DFT-PBEsol run on Fe₂Si₃ (No. 116), ε_[100] = +0.75%, uniaxial finished: cell length c = 8.367 angstrom, ρ = 5.574 g/cc, mean nearest-neighbour distance = 2.197 angstrom, smallest first-neighbour distance of silicon = 2.181 angstrom, largest Si–ligand distance in the first coordination shell = 2.434 angstrom, average lateral strain = -0.293 %
DFT (r2SCAN) run on YSc₂N₃ (No. 63) finished: average volume per atom = 14.6 Å³ per atom
DFT-PBE run on CdMn3Te4 (P-3m1), +2% uniaxial strain along [11-20] (remark: not the ground state) finished: length of lattice vector a = 4.240 angstrom, cell length c = 12.61 angstrom, ρ = 6.576 g/cc, mean nearest-neighbour distance = 2.877 angstrom, smallest first-neighbour distance of manganese = 2.835 angstrom, largest Mn–ligand distance in the first coordination shell = 2.946 angstrom
r2SCAN+rVV10 run on H₂CoO₂ (No. 164), (0001)-plane biaxial strain: +1.6% finished: spin polarisation of the electronic states near the Fermi level = -100 %, largest on-site spin moment = 2.707 Bohr magnetons, E_strain = 2.258 meV per atom, average in-plane normal stress (+ tensile, − compressive) = 2.778 GPa
DFT-PBE run on NiSi₃P₄ (No. 121) (remark: without LO-TO splitting) finished: top zone-centre optical mode = 488 cm⁻¹
DFT-PBE run on BaZr₃O₆ (No. 123) finished: ρ = 5.832 g/cc, mean nearest-neighbour distance = 2.226 angstrom, length of lattice vector a = 4.175 angstrom, cell length c = 8.284 angstrom, average distance from the Zr site to its first coordination shell = 2.470 angstrom
DFT-PBE run on Ga₃AlAs₂Sb₂ (No. 160) finished: computed band gap = 0.00 eV
PET-MAD-S 1.6 (machine-learned potential) run on SnGeO₄ (No. 65) (remark: without LO-TO splitting) finished: top zone-centre optical mode = 801 cm⁻¹
rigid-ion Morse (force field) run on MgZnO₂ (No. 12), (001)-plane biaxial strain: +3% finished: E_strain = 16.42 meV per atom, average in-plane normal stress (+ tensile, − compressive) = 8.811 GPa
PBE+D3(BJ) run on Hf₄S₇Se (No. 156), (0001)-plane biaxial strain: -2.25% finished: average volume per atom = 21.2 Å³ per atom
DFT-PBE run on AuAsO2 (R-3m) finished: computed smallest direct gap = 1.675 eV
DFT-PBE run on Co₃Ni₃Cd₂N₂ (No. 47), ε_[100] = +3%, uniaxial finished: net magnetization = 0.38 μ_B/atom
DFT-PBE run on wurtzite InAs (No. 186), under 0.5 GPa finished: length of lattice vector a = 4.356 angstrom, cell length c = 7.157 angstrom, ρ = 5.359 g/cc, mean nearest-neighbour distance = 2.671 angstrom, mean distance d_avg of the 4 nearest atoms from the As site = 2.673 angstrom [observed: InAs (cubic, F-43m) at ambient pressure: density 5.667 g/cm³ (300 K); InAs (wurtzite, P63mc) at ambient pressure: a = 4.274 Å]
PET-OMat-S (machine-learned potential) run on vacancy-ordered double perovskite Cs₂SnCl₆ finished: lowest zone-center optical phonon frequency (negative if imaginary) = 37.32 cm⁻¹
DFT (r2SCAN) run on Li₅HfNAs₂ (No. 123) (remark: doubtful: it includes the strain energy of another functional's geometry) finished: formation energy = -0.90 eV per atom
DFT-PBE run on In₂Al₃N₅ (No. 166), (0001)-plane biaxial strain: -1.2% finished: length of lattice vector a = 3.021 angstrom, cell length c = 38.15 angstrom, ρ = 6.290 g/cc, mean nearest-neighbour distance = 2.115 angstrom, smallest first-neighbour distance of nitrogen = 2.067 angstrom, largest N–ligand distance in the first coordination shell = 2.290 angstrom
rigid-ion Morse (force field) run on Sr₄ZrTi₃O₁₂ (No. 47), (010)-plane biaxial strain: +0.5% finished: average volume per atom = 12.8 Å³ per atom
DFT-PBE run on InGa₂As₃ (No. 44), (010)-plane biaxial strain: -0.5% finished: average volume per atom = 25.5 Å³ per atom
DFT-PBE run on Li₂TaNbO₆ (No. 15) (remark: doubtful: it includes the strain energy of another functional's geometry) finished: formation energy = -2.58 eV per atom
DFT (LDA) run on HfZrN₂I₂, two-dimensional (2D) nanosheet (remark: doubtful) finished: valence band maximum below the vacuum level = 5.09 eV
DFT-PBEsol run on CrPSe4, sheet, +6% biaxial strain in its plane finished: valence band maximum below the vacuum level = 5.52 eV
DFT-PBEsol run on MgHgO₁₀ (No. 12) finished: DOS within ~0.4 eV of E_F = 0.322 states/eV per atom
DFT (r2SCAN) run on SnSi₇C₈ (No. 8), under 6 GPa finished: length of lattice vector a = 21.09 angstrom, lattice parameter b = 3.108 angstrom, cell length c = 5.392 angstrom, ρ = 3.998 g/cc, mean nearest-neighbour distance = 1.876 angstrom, smallest first-neighbour distance of tin = 2.045 angstrom
SevenNet-0 (machine-learned potential) run on ZrGeO₄ (No. 125) finished: bulk modulus B_0 = 223 GPa [observed: ZrGeO4 (I41/a): bulk modulus 238 GPa]
MACE-MPA-0 (machine-learned potential) run on Ba₃HfTi₂O₉ (No. 8) finished: G_H = 49.59 GPa, E_Hill = 128.4 GPa
DFT-PBE run on Au₃In₂ (No. 164), ε_[112̄0] = +0.5%, uniaxial finished: length of lattice vector a = 4.684 angstrom, cell length c = 5.762 angstrom, ρ = 12.38 g/cc, mean nearest-neighbour distance = 2.833 angstrom, smallest first-neighbour distance of indium = 2.811 angstrom, largest In–ligand distance in the first coordination shell = 3.432 angstrom [observed: unstrained Au3In2 (P-3m1): a = 4.537, c = 5.659 Å (X-ray diffraction)]
DFT-PBEsol run on Sr₂HfRuO₆ (No. 87) finished: length of lattice vector a = 5.623 angstrom, cell length c = 8.055 angstrom, ρ = 7.183 g/cc, mean nearest-neighbour distance = 2.108 angstrom, smallest first-neighbour distance of hafnium = 2.055 angstrom, largest Hf–ligand distance in the first coordination shell = 2.057 angstrom
DFT-PBE run on Hf₃TaNb₂C₆ (No. 164) finished: length of lattice vector a = 3.220 angstrom, cell length c = 15.84 angstrom, ρ = 11.37 g/cc, mean nearest-neighbour distance = 2.265 angstrom, smallest first-neighbour distance of carbon = 2.249 angstrom, largest C–ligand distance in the first coordination shell = 2.318 angstrom
DFT-PBEsol run on Hf₂Ti₂VSi₃ (No. 6), (010)-plane biaxial strain: +1.5% finished: net magnetization = 0.08 μ_B/atom
DFT-PBEsol run on Co₂Ni₂SiGe₃ (No. 6), ε_[010] = -1%, uniaxial finished: largest Ni–ligand distance in the first coordination shell = 2.821 angstrom, average lateral strain = 0.416 %
WC run on InGaAl₄P₆ (No. 21), ε_[010] = -1.5%, uniaxial finished: harmonic average of the effective mass of holes over crystal directions = 0.301 m₀
PBE+D3(BJ) run on HfZrV₂S₈ (No. 10), +4.5% [010]/[100] shear strain finished: mean nearest-neighbour distance = 2.404 angstrom, smallest first-neighbour distance of vanadium = 2.377 angstrom, largest V–ligand distance in the first coordination shell = 2.403 angstrom